Computed values

Cd2ZnTe3 in P6_3mc was studied in PBE+D3(BJ), where its calculated band gap equals 0.62 eV.

NbMo3Se8 in Pmm2 was studied in GFN1-xTB (tight binding) (remark: doubtful: it relaxed to a cell whose proportions differ from the given one's by over 8%), where its calculated band gap equals 0.00 eV.

Td-tungsten ditelluride (shear strain of +1.5% between the [010] and [100] directions) was studied in PBE+D3(BJ), where its calculated band gap equals 0.00 eV. When WTe2 (1T' monolayer, Pmn21) is measured, the band gap is 0.06 eV (monolayer, film, doped, ARPES).

Hf3VCN3 in I4mm was studied in DFT-PBEsol (remark: doubtful), where its calculated band gap equals 0.00 eV.

Ag5PS4Cl2 in Amm2 (under biaxial strain of +0.8% in the (010) plane) was studied in DFT (LDA), where its calculated band gap equals 1.49 eV. Experimentally, unstrained Ag5PS4Cl2 (Amm2) has an optical gap of 2.71 eV (at room temperature, by diffuse reflectance).

ordered Cd0.25Zn0.5Hg0.25Se0.5Te0.5 in Cmm2 (shear strain of +4.5% between the [010] and [100] directions) was studied in HSE06@PBE, where its calculated band gap equals 0.89 eV.

ordered Ga0.5Al0.5Sb in P3m1 was studied in r²SCAN+D3(BJ), where its calculated band gap equals 0.55 eV.

ordered In0.5GaAl0.5O3 in Cm (uniaxially strained by +2% along [001]) was studied in DFT-PBE, where its calculated band gap equals 1.91 eV.

Co2InSb in P2_1 (uniaxially strained by -0.75% along [001]) was studied in DFT-PBEsol, where its calculated band gap equals 0.00 eV.

Within PBE0@PBE, ordered Ba0.5Ca0.5Hf0.5Zr0.5O3 in I-4 (under biaxial strain of +0.5% in the (100) plane) is found to have a calculated band gap of 6.38 eV.

ordered AlP0.8As0.2 in I-4 (under biaxial strain of -3% in the (001) plane) was studied in DFT-PBE, where its calculated band gap equals 1.28 eV.

MoSSe in P-6m2 was studied in DFT-HSE06, where its calculated band gap equals 1.04 eV. In the lab, MoSSe (Janus 1H monolayer, P3m1) shows an optical gap of 1.75 eV (monolayer, 77 K, photoluminescence).

Within DFT-PBE, bismuth oxide in P-3m1 (at a pressure of 3 GPa) is found to have a calculated band gap of 1.13 eV. In experiments on Bi2O3 (α, monoclinic, P21/c) at ambient pressure, the band gap is 2.85 eV.

Within DFT (LDA), Ru2RhCo in P2/m is found to have a calculated band gap of 0.00 eV.

Within HSE06@PBE, GeSiO4 in Cmmm (-1% uniaxial strain along [100]) is found to have a calculated band gap of 4.68 eV.

Within GW (G₀W₀@PBE), gallium nitride in P6_3/mmc (at a pressure of 6 GPa) is found to have a calculated band gap of 2.07 eV. Experimentally, GaN (phase not stated) at ambient pressure has a band gap of 3.5 eV (300 K, direct, approximate).